At the DFT (LDA) level, the Sc-Mg-Mo compound ScMgMo (P4/nmm) shows a density of 4.77 g/cm³, an energy above competing phases of -26 meV/atom and a states at Fermi level of 0.66 per eV per atom.

According to DFT-r2SCAN, the Ti-Ir-Be compound TiIrBe2 (Fm-3m) (remark: −3.36 eV and −2.60 eV on other faces) has an adsorption energy of N by r2SCAN of -2.17 eV.

At the DFT-r2SCAN level, praseodymium protactinium oxide (PrPa2O6) (Immm) (remark: 4f moments left out) shows a largest atomic moment of 0.40 μB, a magnetisation of 0.09 T, a size of the spin polarisation at Fermi level of 93 % and a lead of parallel spins over the best other order of 5 meV per magnetic atom.

According to DFT-HSE06, PbTi(BO3)2 (R-3) has a volume of 11.4 Å³/atom.

At the r2SCAN+rVV10 level, alpha-B2O3 (P3_121) shows a volume of 8.9 Å³/atom. When it is measured, the volume is 9.05 Å³/atom (diffraction).

At the DFT-r2SCAN level, the (110) facet of Sc-Co-In compound Sc2CoIn (Fm-3m) (remark: on (110), O next to Sc, H to Co and Sc) shows an energy of H2O's fragments side by side in r2SCAN of -3.87 eV.

At the optB86b-vdW level, CaSeO4 (I41/a) shows a net magnetic moment of 0.00 μB/atom.

According to DFT-r2SCAN, ThAlGe (I41md) has a density of 8.16 g/cm³, an energy above competing phases of 19 meV/atom, a cohesive energy of 5.07 eV/atom and a states at Fermi level of 0.76 per eV per atom.